First-principles data

Within TPSSh, Rb4RuO4 [C2/m] (+3.38% shear strain between [100] and [010]) is found to have a largest spin moment on one atom of 1.296 μB. MnZn₂CoSe₄ [P-42m, tetragonal] (+1.5% strain along [001], no Poisson relaxation) was studied in r2SCAN meta-GGA, where its largest spin moment on one atom equals 4.295 μB, its energy relative to the unstrained cell equals 0.909 meV/atom and its uniaxial stress, positive in tension equals 0.831 GPa. Within HSE06 hybrid DFT, KRuF₆ [R-3, rhombohedral] is found to have a largest spin moment on one atom of 1.899 μB. Within r²SCAN-L, Ca₂MgVO₄ [Cmmm, orthorhombic] (remark: not the ground state) is found to have a largest spin moment on one atom of 2.587 μB. Sr₂CrNbO₆ [C2/m, monoclinic] was studied in r2SCAN meta-GGA (remark: not the ground state), where its largest spin moment on one atom equals 2.484 μB. AuO2F6 [P-1] (at 3 GPa) was studied in rVV10, where its largest spin moment on one atom equals 0.318 μB. Ca₂LaFeO₆ [Fm-3m, cubic] was studied in HSE06 hybrid DFT (remark: not the ground state), where its largest spin moment on one atom equals 2.794 μB. In the lab, unstrained BiFeO3 (rhombohedrally distorted perovskite, R3c) shows an ordered moment of 4.11 μB (single crystal, for Fe). rhombohedral BiFeO3 [R3c] (+2% biaxial strain in the (10-10) plane) was studied in DFT (PBEsol), where its largest spin moment on one atom equals 3.535 μB, its energy relative to the unstrained cell equals 3.619 meV/atom and its mean in-plane stress, positive in tension equals 2.317 GPa. BeMn₃Te₄ [P3m1, trigonal] (keeping the BeCd₃Te₄ lattice) was studied in MGGAC, where its largest spin moment on one atom equals 4.554 μB. Within HSE06 hybrid DFT, Ca2FeN2 [C2/m] (remark: not the ground state) is found to have a largest spin moment on one atom of 2.654 μB. Within HSE06 hybrid DFT, ordered MnGe₀.₅Si₀.₅As₂ [I-4, tetragonal] (remark: not the ground state) is found to have a largest spin moment on one atom of 4.506 μB. Within PBE0, GdVO4 [I41/amd] is found to have a largest spin moment on one atom of 6.948 μB. Within r2SCAN meta-GGA, BaCoSiO₆ [P312, trigonal] (remark: not the ground state) is found to have a largest spin moment on one atom of 1.640 μB. Within DFT-LDA, MgCuF4 [P21/c] is found to have a largest spin moment on one atom of 0.717 μB. MnTiF₆ [Fm-3m, cubic] (under uniaxial strain of -2% in the [111] direction) was studied in MS-B86bl, where its largest spin moment on one atom equals 4.624 μB, its energy relative to the unstrained cell equals 1.051 meV/atom and its uniaxial stress, positive in tension equals -0.796 GPa. InMnGaF₆ [P312, trigonal] (-3% isotropic strain within the (0001) plane) was studied in PBEsol0, where its largest spin moment on one atom equals 4.421 μB, its energy relative to the unstrained cell equals 8.970 meV/atom and its mean in-plane stress, positive in tension equals -2.908 GPa. Ba₂CeRuO₆ [Fm-3m, cubic] was studied in HSE06 hybrid DFT (remark: doubtful: differences from other cells or methods may come from unequal k-meshes, smearings or other settings), where its largest spin moment on one atom equals 1.207 μB. NiZrF6 [R-3] was studied in PBEsol+U+SOC, where its largest spin moment on one atom equals 1.890 μB and its largest orbital moment on one atom, in size equals 0.208 μB. PtMnS₄ [P2/m, monoclinic] was studied in HSE12s (remark: not the ground state), where its largest spin moment on one atom equals 3.737 μB. Ba₂IrNiO₆ [Fm-3m, cubic] was studied in r2SCAN meta-GGA, where its largest spin moment on one atom equals 1.763 μB. MnNbVO6 [P1] was studied in HSE06 hybrid DFT, where its largest spin moment on one atom equals 4.334 μB. In the lab, unstrained CaMn2P2 (P-3m1) shows an ordered moment of 4.2 μB (single crystal, for Mn, 6 K, single-crystal neutron diffraction). Within HISS, CaMn₂P₂ [P-3m1, trigonal] (under uniaxial strain of -0.75% in the [0001] direction) is found to have a largest spin moment on one atom of 4.572 μB. FeScF6 [R-3] was studied in r²SCANh, where its largest spin moment on one atom equals 4.267 μB. Within HLE16, H₄FeO₂Br₂ [C2/m, monoclinic] is found to have a largest spin moment on one atom of 3.593 μB.